Computed values

Formula; Symmetry; Case; experiment; Functional; Cell volume per atom [Å³ per atom]
Ti₄GaSn; P6̄m2, #187; -; -; optB86b-vdW; 17.0
Sr₂LuSbO₆; C2/m, #12; -; -; r2SCAN; 13.8
ordered Ta₄CoSi₀.₅Ge₀.₅; P422, #89; -; -; vdW-DF3-opt2; 15.8
Cu₂Sb (dicopper antimonide); Fm3̄m, #225; -; Cu2Sb (P4/nmm): volume 16.28 Å³/atom (diffraction); SevenNet-l3i5 (machine-learned potential); 18.6
TaZn₂; I4/mmm, #139; -; -; HSE06; 15.4
ordered Mg₀.₂₅Hg₀.₇₅Se₀.₂₅Te₀.₇₅; R3m, #160; -1.6% (0001) biaxial strain; -; HISS; 32.2
Ti₄PAsBiSb; P2/m, #10; +3% (001) biaxial strain; -; MACE-MPA-0 (machine-learned potential); 19.7
BaNiO3; P63mc; +2.4% uniaxial strain along [1-100]; unstrained BaNiO3 (P63mc): volume 13.20 Å³/atom (diffraction); MACE-MPA-0 (machine-learned potential); 13.9
V₃B₄; Immm, #71; -; volume 8.62 Å³/atom (295 K, diffraction); HSE06; 8.3
TlPbTeCl; R3m, #160; -; -; PET-OMAD-S (machine-learned potential); 33.0
TaNbAs2P2; P1; -; -; GAM; 16.4
2H-Si₀.₅Ge₀.₅; -; -; -; mBEEF; 21.0
MgZrRuAu; P4mm, #99; -; -; PBEsol; 17.2
TaNbAsP; Cm; -; -; PBEsol; 16.3
CaPdAgZn; R3m, #160; -; -; HSE06; 21.3
GeSn₆C; P3m1, #156; -; -; r2SCAN; 28.6